[PBE+D3(BJ)] NiPS3 (nickel phosphorus trisulfide) [No. 12], -0.5% isotropic strain within the (001) plane: largest on-site spin moment = 1.073 μ_B, E_strained − E_unstrained = 0.592 meV/atom, mean in-plane stress σ_∥ (positive = tensile) = -0.950 GPa; vs experiment: unstrained NiPS3 (monoclinic layered honeycomb, C2/m): ordered moment = 1.05 μB (for Ni, quoted from earlier experiment)